Simulation summary

cubic potassium cesium antimonide / PBE0@PBE / computed direct band gap: 2.180 eV; vs expt.: band gap 1.0 eV (cubic, AlCu2Mn type, p-type)
rhombohedral In3AlN4 (#166) / DFT-PBEsol / computed direct band gap: 0.856 eV
trigonal carborundum (#156) / TPSS / computed direct band gap: 2.965 eV; vs expt.: SiC (cubic, F-43m): smallest direct gap 6.0 eV (300 K)
cubic strontium difluoride (#225), at 6 GPa / MS2 / computed direct band gap: 7.741 eV
zinc-blende ZnS (#216), (001) plane strained biaxially by +3%, remaining dimensions unchanged / TPSS / computed direct band gap: 1.990 eV; vs expt.: unstrained ZnS (sphalerite, F-43m): band gap 3.6 eV (at Γ)
BN (Fmm2) / DFT (LDA) / computed direct band gap: 4.427 eV; vs expt.: BN (hexagonal (layered), P63/mmc): smallest direct gap 6.42 eV (film, 300 K, photocurrent excitation spectroscopy)
rhombohedral GeSi3 (#160) / HSE06@PBE / computed direct band gap: 1.769 eV
3R-copper(I) gallium oxide, ε = +3.6% along [0001], all other strain components zero / HSEsol / computed direct band gap: 3.342 eV; vs expt.: unstrained CuGaO2 (Pna21): band gap 1.47 eV (powder, diffuse reflectance absorption edge)
hexagonal CsSnAs (#186) / DFT-PBEsol / computed direct band gap: 0.490 eV
tetragonal dibarium germanate (#139), using the Ba2SnO4 cell parameters / DFT-r2SCAN / computed direct band gap: 2.919 eV
Al2BP3 (I-4m2), +1% uniaxial strain along [100] / DFT-HSE06 / computed direct band gap: 1.716 eV
trigonal InAlN2 (#156) / DFT-r2SCAN / computed direct band gap: 1.382 eV; vs expt.: Al0.5In0.5N (alloy, wurtzite, P63mc): optical gap 2.56 eV (film, sputtered on sapphire, degenerate n-type 10^20-10^21 cm-3, Burstein-Moss shifted)